DFT results

RhPtNiAl3 (P4mm, tetragonal) was studied in r2SCAN meta-GGA, where its V/N equals 13.1 Å³/atom.
Within r2SCAN meta-GGA, hcp lanthanum metal (P6_3/mmc, hexagonal) is found to have a V/N of 38.0 Å³/atom. In the lab, La (Fm-3m) shows a volume of 37.30 Å³/atom (diffraction).
Within PBEsol+D3(BJ), β-beryllium monoxide is found to have a V/N of 7.0 Å³/atom. In experiments on BeO (P42/mnm), the volume is 6.97 Å³/atom (diffraction).
Within GFN1-xTB (tight binding), ordered Sn0.625Si0.375 (P-43m, cubic) is found to have a V/N of 28.9 Å³/atom.
Within rSCAN, zinc monoselenide (uniaxial strain ε = -2% along [001]) is found to have a V/N of 22.5 Å³/atom. Measurements on unstrained ZnSe (F-43m) find a volume of 22.76 Å³/atom (diffraction).
Within DFT (PBEsol), CuAu-ordered In0.5Ga0.5P (P-4m2, tetragonal) is found to have a V/N of 22.6 Å³/atom.
Within SevenNet-l3i5 (machine-learned potential), O3-NaTiO2 (R-3m, rhombohedral) is found to have a V/N of 10.9 Å³/atom.
Within r2SCAN meta-GGA, MgPdBi (F-43m) is found to have a V/N of 22.5 Å³/atom.
Within r2SCAN meta-GGA, Ru2AlSi (P4/mmm, tetragonal) (1/1 superlattice) is found to have a V/N of 12.7 Å³/atom.
Within SevenNet-l3i5 (machine-learned potential), WNb (Pm-3m, cubic) is found to have a V/N of 17.1 Å³/atom.
Within PET-OMat-S (machine-learned potential), antifluorite dirubidium sulfide is found to have a V/N of 40.1 Å³/atom. Measurements on Rb2S (Fm-3m) find a volume of 37.31 Å³/atom (diffraction).
Within DFT-LDA, K2Li2TeS (Imma, orthorhombic) is found to have a V/N of 24.0 Å³/atom.
ZrTaSi2 (R-3m, rhombohedral) was studied in DFT (PBEsol), where its V/N equals 17.7 Å³/atom.
ordered Mg0.5Zn0.5O (P3m1, trigonal) (uniaxial strain ε = +3% along [0001]) was studied in r2SCAN meta-GGA, where its V/N equals 12.0 Å³/atom.
A15 Zr3Sn was studied in MACE-MPA-0 (machine-learned potential), where its V/N equals 21.9 Å³/atom. Measurements on it find a volume of 22.31 Å³/atom (diffraction).
ordered K2Te0.25Se0.75 (Pm-3m, cubic) was studied in DFT (PBEsol), where its V/N equals 38.6 Å³/atom.
Within r2SCAN meta-GGA, rock-salt niobium(IV) carbide is found to have a V/N of 11.3 Å³/atom. In the lab, NbC (Fm-3m) shows a volume of 11.16 Å³/atom (diffraction).
ZrNbN2 (P-6m2) was studied in revPBE, where its V/N equals 11.6 Å³/atom.
Within PET-MAD-S 1.6 (machine-learned potential), wurtzite magnesium monosulfide is found to have a V/N of 22.7 Å³/atom. In experiments on MgS (Fm-3m), the volume is 17.61 Å³/atom (diffraction).
Within DFT (PBE), CsCl-type LiAg (Pm-3m, cubic) is found to have a V/N of 16.0 Å³/atom. Measurements on LiAg (Pm-3m) find a volume of 15.90 Å³/atom (diffraction).
Within r2SCAN meta-GGA, B2 ZrRu (ε_biax = -1.5% in the (001) plane) is found to have a V/N of 17.0 Å³/atom. When unstrained ZrRu (Pm-3m) is measured, the volume is 17.16 Å³/atom (diffraction).
Within SevenNet-l3i5+D3(BJ) (machine-learned potential), indium monophosphide (uniaxial strain ε = +2.4% along [111]) is found to have a V/N of 25.9 Å³/atom. When unstrained InP (F-43m) is measured, the volume is 25.03 Å³/atom (diffraction).
Within r2SCAN meta-GGA, beta-cristobalite silicon(IV) oxide (I-42d, tetragonal) is found to have a V/N of 15.0 Å³/atom. Experiment gives SiO2 (P3221) a volume of 12.56 Å³/atom (diffraction).
Within DFT-LDA, MgLi2O2 (P-3m1) is found to have a V/N of 8.2 Å³/atom.